Simulation summary

crystal  symmetry  system  functional  remark  result  observed
tetragonal MnNi₂P  P4/mmm  -  GGA-PBEsol  doubtful: it relaxed to a cell whose proportions differ from the given one's by over 8%  density of states within about 0.4 eV of the Fermi energy 0.631 states/eV per atom; largest local spin magnetic moment μ_spin 2.606 μ_B  -
tetragonal FeCo₂Ni₉  P4/mmm  under 4 GPa pressure  LDA+SOC  -  density of states within about 0.4 eV of the Fermi energy 1.330 states/eV per atom; largest local spin magnetic moment μ_spin 2.673 μ_B; max. abs. orbital moment on a single atom 0.100 μ_B  -
cubic Mn₂Co₂₁B₆  Fm3̄m  under 6 GPa pressure  GGA-PBEsol  -  density of states within about 0.4 eV of the Fermi energy 1.216 states/eV per atom; spin polarization ratio near the Fermi energy -14.82 %; largest local spin magnetic moment μ_spin 2.155 μ_B  -
tetragonal Pt₂PdFe₉  P4/mmm  under uniaxial strain of -1.5% in the [001] direction, other dimensions fixed  TM  -  density of states within about 0.4 eV of the Fermi energy 1.028 states/eV per atom; spin polarization ratio near the Fermi energy -50.68 %; largest local spin magnetic moment μ_spin 2.688 μ_B  -
Ba2Mg6Si2Ge  Ima2  -  r²SCAN  -  density of states within about 0.4 eV of the Fermi energy 0.359 states/eV per atom; ΔE relative to the Amm2 configuration 0.026 meV per atom  -
orthorhombic Ag₆Pd₂Sn₃Sb  Pmm2  -  GGA-PBEsol  -  density of states within about 0.4 eV of the Fermi energy 0.441 states/eV per atom  -
Ba2CuFeO3S  P4/nmm  -3.6% biaxial strain in the (100) plane  mBEEF  -  density of states within about 0.4 eV of the Fermi energy 0.136 states/eV per atom; spin polarization ratio near the Fermi energy -31.63 %; largest local spin magnetic moment μ_spin 4.016 μ_B  -
trigonal Cu₂FeAlO₄  P3̄1m  -  GGA-PBEsol  -  density of states within about 0.4 eV of the Fermi energy 0.400 states/eV per atom; spin polarization ratio near the Fermi energy -93.95 %; largest local spin magnetic moment μ_spin 0.998 μ_B  -
monoclinic Zr₄NiPt₃Ge₄  Pm  ε_[010] = -3%, uniaxial  r²SCAN  -  density of states within about 0.4 eV of the Fermi energy 0.266 states/eV per atom; strain-induced change in total energy 9.383 meV per atom; uniaxial stress (+ tensile, − compressive) -5.790 GPa  -
Ta4CoP  P4/mcc  -  r²SCAN  -  density of states within about 0.4 eV of the Fermi energy 0.645 states/eV per atom  -
high-temperature V₃O₅  C2/c  under 7.5 GPa pressure  r²SCAN  -  density of states within about 0.4 eV of the Fermi energy 0.483 states/eV per atom; spin polarization ratio near the Fermi energy 99.82 %; largest local spin magnetic moment μ_spin 1.726 μ_B  V3O5 (P2/c) at ambient pressure: ordered moment = 1.28 μB (for V, 1.5 K, neutron powder diffraction)
orthorhombic Pt₂GeSn  Fdd2  -  LDA  -  density of states within about 0.4 eV of the Fermi energy 0.418 states/eV per atom  -
monoclinic C₁₆H₈Br₈GaS₄Se₈  C2/c  ε_[001] = +0.5%, uniaxial  r²SCAN+D3(BJ)  -  density of states within about 0.4 eV of the Fermi energy 0.068 states/eV per atom  -
tetragonal MoCoPt₆  P4/mmm  -  r²SCAN  not the ground state  density of states within about 0.4 eV of the Fermi energy 0.878 states/eV per atom; largest local spin magnetic moment μ_spin 2.093 μ_B  -
HfTi3MoS10  P3m1  -  MS-B86bl  -  density of states within about 0.4 eV of the Fermi energy 0.250 states/eV per atom  -
tetragonal Y₆Co₄AgAu  I4/mmm  -  HSE  -  density of states within about 0.4 eV of the Fermi energy 0.496 states/eV per atom; spin polarization ratio near the Fermi energy 19.12 %; largest local spin magnetic moment μ_spin 1.700 μ_B  -
Co5Ni7  Cmmm  -  r²SCAN  -  density of states within about 0.4 eV of the Fermi energy 0.937 states/eV per atom; spin polarization ratio near the Fermi energy -70.82 %; G_VRH 105.2 GPa; Hill-averaged Young's modulus 272.8 GPa; largest local spin magnetic moment μ_spin 2.001 μ_B; Poisson's ratio (Voigt–Reuss–Hill average) 0.296  -
orthorhombic MoSb₂  Pnnm  using the CrSb₂ cell parameters  GGA-PBEsol  -  density of states within about 0.4 eV of the Fermi energy 0.780 states/eV per atom  -
Si5Ge6C  Pm  -  r²SCAN  -  density of states within about 0.4 eV of the Fermi energy 0.054 states/eV per atom  -
monoclinic SrPdIn₃Ga  Cm  ε_[010] = -1.5%, uniaxial  optB88-vdW  -  density of states within about 0.4 eV of the Fermi energy 0.404 states/eV per atom  -
NiCr2S4  Fd-3m  on the lattice of NiRh2S4  GGA-PBEsol  doubtful  density of states within about 0.4 eV of the Fermi energy 0.530 states/eV per atom; spin polarization ratio near the Fermi energy 61.01 %; largest local spin magnetic moment μ_spin 2.491 μ_B  unstrained NiCr2S4 (monoclinic, C2/m): ordered moment = 2 μB (for Cr, neutron diffraction)
trigonal Mn₂FePd₉  P3̄m1  -  rVV10  -  density of states within about 0.4 eV of the Fermi energy 0.893 states/eV per atom; spin polarization ratio near the Fermi energy -6.88 %; largest local spin magnetic moment μ_spin 3.821 μ_B  -
Ca3HfRh8  P3m1  -  r²SCAN+rVV10+SOC  -  density of states within about 0.4 eV of the Fermi energy 0.749 states/eV per atom  -
orthorhombic Hf₃Ge₄  Cmcm  -  GGA-PBEsol  -  density of states within about 0.4 eV of the Fermi energy 0.371 states/eV per atom  -